Simulation summary

r²SCAN run on A15 Mo3Si finished: volume = 14.6 Å³ per atom [experimental value: volume = 14.58 Å³/atom (diffraction)]
r²SCAN run on Ba2SrY3Ag3Sn3 [Imm2], -1% isotropic strain within the (100) plane finished: volume = 29.2 Å³ per atom
PBEsol run on RuCoNiAl3 [P3m1] finished: volume = 12.1 Å³ per atom
MACE-MPA-0 (machine-learned potential) run on Sr2CaSn3O9 [Pm] finished: volume = 13.4 Å³ per atom
PBEsol run on Hg3Be5S7Se [P3m1], +2.4% isotropic strain within the (10-10) plane finished: volume = 18.8 Å³ per atom
PET-OMat-S (machine-learned potential) run on Sc2Ru3Co [R-3m], uniaxially strained by +2% along [0001] finished: volume = 15.8 Å³ per atom
LDA run on C3H5P3O8 [Cmc21] finished: volume = 9.6 Å³ per atom
PBEsol run on RuAsTe [P21] finished: volume = 19.5 Å³ per atom
CHGNet 0.3.0 (machine-learned potential) run on BaCaIr2O8 [C2] finished: volume = 16.2 Å³ per atom
WC run on HfZr2TiS8 [C222] finished: volume = 21.9 Å³ per atom
r²SCAN run on Na2PtC6N6 [P-31m], +1% isotropic strain within the (0001) plane finished: volume = 17.0 Å³ per atom
rVV10 run on GaSb5Te9 [P3m1] finished: volume = 33.2 Å³ per atom